Calculated properties

V4CrMn3 (P4/mmm), Nb dopant on a Cr site (Nb_Cr), 1 in 4 | HSE06 (remark: doubtful: the average over energy may be far from the value at the Fermi level itself, and can even change the other way) | mean density of states in a window of roughly ±0.4 eV centred on E_F 0.372 states/eV per atom
GaAl3As2Sb2 (P3m1) | r2SCAN | average volume per atom 26.1 Å³/atom
Sr2SnO4 (P42/ncm), Na substituting for Sn, 1 in 4 | r2SCAN (remark: doubtful) | energy of substitution 6.98 eV
Rb2CdZn2O4(110) surface (C2/m), 6.5 Å film | GAM (remark: doubtful: it includes the strain energy of another functional's geometry) | surface energy per unit area 0.38 J/m²
CdI2-type SiS2 | PET-OMat-S+D3(BJ) (machine-learned potential) | average volume per atom 18.0 Å³/atom; vs experiment: SiS2 (I-42d): volume 21.34 Å³/atom (diffraction)
KLiS, (100) film, about 13 Å thick, with Rb for the outermost K | PBEsol | ionization energy 3.84 eV
Zr5Sn3N (P6_3/mcm) | HSE06 | mean density of states in a window of roughly ±0.4 eV centred on E_F 0.411 states/eV per atom
Y3NiIn3Sn2 (P-62m) | PBEsol | mean density of states in a window of roughly ±0.2 eV centred on E_F 0.573 states/eV per atom